Q: What does SevenNet-0 (machine-learned potential) give for ScNiCuAl in P-3m1?
A: The K0 is 108 GPa.

Task: estimate the HSE06 hybrid DFT result for CsIn₄I₅ in R3̄m, No. 166.
Answer: K0 13 GPa

Q: What does HSE12 give for Sc2ZnAl in P4/mmm?
A: The K0 is 82 GPa.

Q: What does r2SCAN meta-GGA give for MnGaAl in P4₂/mmc, No. 131?
A: The K0 is 95 GPa.

Q: What does PET-OMat-S (machine-learned potential) give for WCu₂Al in P4/mmm, No. 123?
A: The K0 is 172 GPa.

Q: What does PET-OMat-S (machine-learned potential) give for EuNiSn₃ in I4mm, No. 107?
A: The K0 is 61 GPa.

Experiment gives CN (Pnnm) a bulk modulus of 365 GPa (single crystal, single-crystal XRD on decompression).
Q: What does WC give for CN in Pnnm?
A: The K0 is 347 GPa.

Q: What does GGA-PBEsol give for Au₃NbSeTe₃ in R3m, No. 160?
A: The K0 is 33 GPa.

Task: estimate the GGA-PBEsol result for AuAlSnSe₄ in I4̄, No. 82.
Answer: K0 34 GPa

Task: estimate the PET-OMat-S+D3(BJ) (machine-learned potential) result for H₅NCl₂ in Imm2, No. 44.
Answer: K0 15 GPa

Experimentally, Sc (P63/mmc) has a bulk modulus of 57 GPa (293 K, adiabatic).
Q: What does MACE-MPA-0 (machine-learned potential) give for hcp scandium?
A: The K0 is 39 GPa.

Task: estimate the GGA-PBEsol result for TiRhCoTl in I4̄m2, No. 119 (constrained to the TiRhCoCd lattice).
Answer: K0 228 GPa